compound & symmetry & system & functional & remark & result & experiment \\
\hline
Li$_{2}$Co$_{3}$TaO$_{8}$ & R$\bar{3}$m & uniaxial ε_[0001] = +2%, ε$_{⊥}$ = 0 & DFT-PBE & - & mean electron effective mass 1.89 electron masses & - \\
SrVP2 & Cmce & - & PET-OMat-S (machine-learned potential) & - & formation energy -0.7 eV per atom & - \\
W$_{2}$GeSiO$_{8}$ & C2/m & - & DFT (LDA) & - & density of states within about 0.4 eV of the Fermi level 0.306 states/eV per atom & - \\
GeCSi$_{6}$ & R3 & - & DFT-r2SCAN & - & density of states within about 0.2 eV of the Fermi level 0.104 states/eV per atom & - \\
strontium zirconate (SrZrO$_{3}$) & R3m & - & LAK & - & volume 15 Å³ per atom & SrZrO3 (Pnma): volume 13.79 Å³/atom (diffraction) \\
2H-gallium arsenide & - & under biaxial strain of -1.2% in the (0001) plane & PBEsol0 & - & calculated band gap 1.8 eV & unstrained GaAs (sphalerite, F-43m): band gap 1.43 eV (at Γ) \\
cadmium fluoride (CdF$_{2}$) & - & two-dimensional structure, under an in-plane biaxial strain of +1% & DFT-HSE06 & - & electron affinity 4.4 eV & - \\
aluminum (Al) & Fm$\bar{3}$m & - & PW91 & doubtful: it includes the strain energy of another functional's geometry & energy relative to the P63/mmc structure -15.51 meV/atom & - \\